Simulation summary

Within r²SCAN, TmAlCO (space group P6₃mc) is found to have a basal-plane hole effective mass of 0.68 mₑ and a c-axis hole mass m_h,c of 3.5 mₑ.
VPd2Pt8 (space group C2/m) was studied in r²SCAN, where its elastic constant C44 equals 110 GPa, its elastic constant C55 equals 69.9 GPa, its elastic constant C66 equals 104 GPa, its elastic constant C15 equals -17.6 GPa, its elastic constant C25 equals 2.1 GPa and its elastic constant C35 equals 11.1 GPa.
Within r2SCAN+rVV10, TlYP2Se6 (space group P21) is found to have an average Bader charge of Tl of 0.60 e, an average Bader charge of Y of 1.96 e, an average Bader charge of P of 0.42 e and an average Bader charge of Se of -0.57 e.
Within r²SCAN, Sc₂MgAu₃ (space group P3̄m1) is found to have a bare Drude plasma energy of 4.68 eV, a minimum unscreened ħω_p over polarizations of 4.37 eV, a lowest plasmon energy of 11.74 eV, a plasmonic FOM (−Re ε/Im ε) at 633 nm of 0.87, a total solar absorptance of an opaque surface of 34 % and a light transmittance τ_v of a 10 nm layer of 50 %.
Within HSE, monoclinic bismuth manganite (space group C2/c) is found to have a calculated band gap of 1.6 eV. Experimentally, it has a band gap of 0.9 eV (monoclinic distorted perovskite, powder, soft X-ray emission and absorption).
Hf₄AlC₃ (space group P6₃/mmc) was studied in r²SCAN, where its V_zz at the Al nucleus equals -5.01 ×10²¹ V/m², its electric field gradient asymmetry η at the aluminum nucleus equals 0.00, its magnitude of C_Q(Al) equals 17.8 MHz and its highest Al NQR frequency equals 5.33 MHz.
Nb₄WMo₃ (space group P4/mmm) was studied in r²SCAN, where its average Bader charge of Nb equals 0.60 e, its average Bader charge of W equals -0.73 e and its average Bader charge of Mo equals -0.56 e.
Ta₂MnFeIr₂Zn₂ (space group P4̄m2) was studied in r²SCAN, where its magnitude of C_Q(Zn) equals 1.73 MHz and its highest Zn NQR frequency equals 0.511 MHz.
Li3Pa3Se8 (space group R-3m) was studied in r2SCAN+rVV10, where its calculated energy gap for the semiconducting spin direction equals 2.05 eV.
Within r²SCAN, Ce2Ni7-type La₂Ni₇ is found to have a bulk modulus of 131 GPa.
Within r2SCAN+rVV10, B₆N₆H₁₀ (space group C2/c) is found to have a calculated band gap of 4.7 eV.
Within r²SCAN, Ti5Ga2Ge (space group I4/mcm) is found to have a Ti 3d contribution to N(E_F) in states per eV per Ti atom of 0.83, a Ga 4s contribution to N(E_F) in states per eV per Ga atom of 0.011, a Ga 4p contribution to N(E_F) in states per eV per Ga atom of 0.18, a Ge 4s contribution to N(E_F) in states per eV per Ge atom of 0.005 and a Ge 4p contribution to N(E_F) in states per eV per Ge atom of 0.072.